Simulation summary

La$_3$C$_2$ (P$\bar{3}$m1) by MACE-MPA-0 (machine-learned potential) (remark: without LO-TO splitting) => top zone-centre optical mode 394 cm^-1
ZnRu$_2$Y$_2$ (Immm), +2.4% shear, axes [010] and [100] by hybrid DFT (HSE06) (remark: without LO-TO splitting) => top zone-centre optical mode 208 cm^-1
Pt$_2$SnS$_4$Se$_2$ (P3m1), [1$\bar{1}$00] axis strained by +3%, remaining dimensions unchanged by HSE06+D3(BJ) (remark: without LO-TO splitting) => top zone-centre optical mode 347 cm^-1
BaNi2P2 (I4/mmm) by DFT (r2SCAN) (remark: without LO-TO splitting) => top zone-centre optical mode 334 cm^-1
GaIn$_4$As$_5$ (I$\bar{4}$) by DFT (PBEsol) (remark: without LO-TO splitting) => top zone-centre optical mode 240 cm^-1; vs observed: In0.8Ga0.2As (alloy, F-43m): highest zone-centre phonon = 250 cm⁻¹ (far-infrared reflectivity)
WMo2S2Se4 (Cm), +2.4% uniaxial strain along [010], other dimensions held by r2SCAN+D3(BJ) (remark: without LO-TO splitting) => top zone-centre optical mode 406 cm^-1
ZnHf (P4/nmm) by HISS (remark: without LO-TO splitting) => top zone-centre optical mode 180 cm^-1
B$_2$NP (P3m1) by N12 (remark: without LO-TO splitting) => top zone-centre optical mode 970 cm^-1
TeSO$_6$ (R$\bar{3}$), keeping the TeSeO$_6$ lattice by DFT (PBEsol) (remark: without LO-TO splitting) => top zone-centre optical mode 668 cm^-1
TaAg2Cu3 (P4mm), at 16 GPa by EAM (force field) (remark: doubtful: it relaxed to a cell whose proportions differ from the given one's by over 8%; without LO-TO splitting) => top zone-centre optical mode 273 cm^-1
SiGe (Amm2) by hybrid DFT (HSE06) (remark: without LO-TO splitting) => top zone-centre optical mode 484 cm^-1; vs observed: Si0.5Ge0.5 (diamond-type random alloy, Fd-3m): highest zone-centre phonon = 490 cm⁻¹ (film, 300 K, Raman scattering)
SnSi$_3$ (Pmmn) by AM05 (remark: without LO-TO splitting) => top zone-centre optical mode 490 cm^-1